Benchmark for C6H14N4O2 (C2/c)

### Volume
| source | value | notes |
|---|---|---|
| r2SCAN+rVV10 | 7.64 Å³/atom | calculated |
| experiment | 8.24 Å³/atom | 297 K, diffraction |